Computed values

NaCl-type lanthanum monosulfide by PET-OMat-S (machine-learned potential) -> atomic volume 25.4 Å3/atom [experiment: volume = 24.24 Å³/atom (diffraction)]
Pb₂GaNbO₆ (space group Amm2) by AM05 -> atomic volume 12.8 Å3/atom
rock-salt SnSe (space group Fm-3m) by PET-OMat-S (machine-learned potential) -> atomic volume 27.8 Å3/atom [experiment: volume = 27.27 Å³/atom (diffraction)]
PtGeSeTe (space group P4/mmm) by DFT (PBEsol) -> atomic volume 20.8 Å3/atom
Ba₂TiZrO₆ (space group Fm-3m) by DFT (PBE) -> atomic volume 14.0 Å3/atom
LiAlTi2O6 (space group Pmm2) by DFT (PBE) -> atomic volume 13.4 Å3/atom
Mn₆SnBi (space group P-6m2) by DFT (PBE) -> atomic volume 14.4 Å3/atom
Hf₅Nb₃ (space group Pm), 20 GPa by DFT-LDA -> atomic volume 17.2 Å3/atom
LiAgIn₂S₄ (space group I-4) by DFT (PBEsol) -> atomic volume 23.1 Å3/atom
ZnHgSTe (space group Pmm2) by r2SCAN meta-GGA -> atomic volume 26.9 Å3/atom
Ni₃Cu₃Sn₂ (space group R3m) by PET-OMat-S (machine-learned potential) -> atomic volume 13.6 Å3/atom
Sr₂PdCdO₄ (space group P4/mmm) by DFT-LDA -> atomic volume 16.9 Å3/atom